DFT results

Compound; Symmetry; System; Method; Result; measured
LaRhSn₂; Cmcm; -; GGA-PBE; total magnetic moment per atom 0.00 μB/atom; -
RbPb₂Br₅; I4/mcm; -; r²SCAN; average volume per atom 33.4 Å3/atom; volume 32.05 Å³/atom (diffraction)
RbEuP₂O₇; R3m; -; the Hubbard-I limit (on PBEsol, with multiplets scaled to measurement); "lanthanide valence in the Hubbard-I approximation 3; valence-band-to-4f charge-transfer energy 3.44 eV"; -
Ta3Rh2IrSn3; Imm2; temperature: 300, doping: 20; scattering in proportion to the density of states in r2SCAN with spin-orbit coupling; "Seebeck coefficient at 300 K and an electron concentration of 10²⁰ cm⁻³ with a scattering rate proportional to the density of states -57 μV K⁻¹; Seebeck coefficient α at 300 K for 10²⁰ cm⁻³ hole doping with relaxation time τ ∝ 1/DOS 267 μV K⁻¹"; -
Ac₂CoNpO₇; Imma; -; r²SCAN; formation energy per atom -2.96 eV atom⁻¹; -
Li₂Y₃Mn₂Te₈; R3̄m; -; GGA-PBE; average volume per atom 32.4 Å3/atom; -
ZrPdAgIn; F-43m; -; r²SCAN; formation energy per atom -0.47 eV atom⁻¹; -
Rb₂Hg₃Te₄; Ibam; -; r2SCAN+rVV10; "ρ_calc 6.49 g cm⁻³; decomposition energy ΔEd (compound minus competing phases) 17 meV/atom; crystal binding energy relative to isolated atoms 2.13 eV atom⁻¹"; -